First-principles data

crystal, symmetry, system, theory, remark, volume [Å^3/atom], expt.
monoclinic Hf4Ir3Au, Pm, -, SevenNet-l3i5 (machine-learned potential), -, 18.6, -
monoclinic C2H2N4O12, P21/c, -, PET-OMat-S+D3(BJ) (machine-learned potential), -, 12.0, "volume = 11.43 Å³/atom (173 K, diffraction)"
tetragonal CoRu3Cu4, P4mm, -, MACE-MPA-0 (machine-learned potential), -, 12.7, -
monoclinic W3SSe5, Cm, -, GFN1-xTB (tight binding), doubtful: it relaxed to a cell whose proportions differ from the given one's by over 8%, 18.4, -
MgHgZn3S5, Imm2, -, DFT-HSE06, -, 21.6, -
trigonal Y2Pt3PdZn2, P3m1, -, PET-OMAD-S (machine-learned potential), -, 18.1, -
Ir3Ni5, Cmmm, -, MACE-MPA-0 (machine-learned potential), -, 12.4, -
YTeSe2O, P4/nmm, -, DFT-r2SCAN, -, 22.3, -
monoclinic La3Cu2Zn4, C2/m, -, HISS, -, 22.5, -
Fe5GaPb2, I4/mmm, -, DFT (LDA), -, 14.2, -
V2Pd3, I4/mmm, +3% uniaxial strain along [110], PET-MAD-S 1.6 (machine-learned potential), -, 14.3, -
BaRuPF, P4/nmm, -, DFT-PBEsol, -, 19.0, -
Ga3AlPSb3, Pmm2, -, r²SCAN+SOC, -, 26.6, -
monoclinic MgHgZn2TeSe3, Cm, -3% (001) biaxial strain, DFT-r2SCAN, -, 26.0, -
cubic MgAu2Ga, Fm-3m, +2.4% (001) biaxial strain, PET-MAD-S 1.6 (machine-learned potential), -, 17.0, "unstrained MgAu2Ga (P63/mmc): volume = 17.91 Å³/atom (297 K, diffraction)"
monoclinic K2MgZrSe3S, Pm, -, DFT-PBEsol, -, 24.8, -